| Crystal | Space group | Case | Method | Remark | Result | experiment |
|---|---|---|---|---|---|---|
| orthorhombic Al2CuCo | Cmme | biaxial ε_∥ = +3%, (001) plane | r2SCAN meta-GGA | - | density of electronic states g(E) within roughly 0.2 eV on either side of the Fermi level 0.125 states/eV per atom | - |
| trigonal VSiC2 | P3m1 | lattice parameters set to NbSiC2 values | DFT (PBEsol) | - | mean carrier speed at the Fermi energy 2.068 10⁵ m/s; maximum atom-resolved spin moment 0.646 Bohr magnetons | - |
| cubic ordered ZnTe0.25Se0.75 | P-43m | pressurized to 4 GPa | DFT (PBE) | - | lowest q = 0 optical phonon frequency ν_opt (minus sign if imaginary) 60.01 1/cm; refractive index difference n_e − n_o 0.000 | - |
| trigonal PbSi3C2Ge2 | P3m1 | - | PET-OMat-S (machine-learned potential) | doubtful: it includes the strain energy of another functional's geometry | formation energy per atom 0.29 eV atom⁻¹ | - |
| Zn2TeSe | P3m1 | - | r2SCAN meta-GGA | - | average volume per atom 25.7 Å3/atom | - |
| orthorhombic ordered Ga0.8Al0.2P | Imm2 | biaxial ε_∥ = -3.6%, (001) plane | HSE06@PBE | - | calculated VBM–CBM gap 1.91 eV | - |
| monoclinic Ti3HfGe2Si6 | P2 | - | MACE-MPA-0 (machine-learned potential) | without LO-TO splitting | highest Γ-point phonon frequency 337 1/cm | - |
| hcp Li | P63/mmc | +2% uniaxial strain along [11-20], other dimensions held | r2SCAN+rVV10 | - | density of electronic states g(E) within roughly 0.2 eV on either side of the Fermi level 0.459 states/eV per atom; mean carrier speed at the Fermi energy 8.417 10⁵ m/s; total energy per atom referenced to zero strain 0.570 meV atom⁻¹; uniaxial stress σ (positive in tension) 0.330 GPa | - |
| orthorhombic V2B3 | Cmcm | - | r2SCAN meta-GGA | - | average volume per atom 8.2 Å3/atom | volume = 8.41 Å³/atom (diffraction) |
| Ge2PBr | - | sheet, -1.2% uniaxial strain along a shortest lattice vector | HSE06@PBE | - | electron affinity (EA) 4.07 eV | - |
| trigonal MoWTaP3 | P3m1 | - | PET-MAD-S 1.6 (machine-learned potential) | - | single-crystal elastic constant C44 149.1 GPa | - |
| monoclinic SnSi2GeO8 | C2 | - | DFT (PBEsol) | - | hole effective mass m_h* harmonically averaged over directions 3.252 m0 | - |
| Ti3Mn | Pm-3m | - | SevenNet-0 (machine-learned potential) | - | average volume per atom 15.3 Å3/atom | - |
| monoclinic AlCdS2Cl | P2/m | - | r2SCAN meta-GGA | - | ρ 3.464 g/cm^3; mean nearest-neighbor separation 2.444 Å; cell parameter a 4.332 Å; b lattice parameter 3.450 Å; lattice parameter c 7.794 Å; angle between the a and c axes of the conventional cell 100.5 ° | - |
| 2H-CuScO2 | P63/mmc | -3% biaxial strain in the (0001) plane | HSE06 hybrid DFT | - | calculated VBM–CBM gap 3.60 eV | unstrained CuScO2 (phase not stated): optical gap = 3.3 eV |
| hexagonal copper gallium selenide (CuGaSe2) | P6_3/mmc | biaxial ε_∥ = -1.5%, (0001) plane | DFT (PBEsol) | - | cell parameter a 3.732 Å; lattice parameter c 14.55 Å; ρ 5.509 g/cm^3; mean nearest-neighbor separation 2.325 Å; minimum first-shell distance around Ga 2.566 Å; distance from gallium to the furthest atom in its first coordination sphere 2.566 Å | unstrained CuGaSe2 (chalcopyrite, I-42d): density = 5.57 g/cm³ (X-ray density, X-ray diffraction) |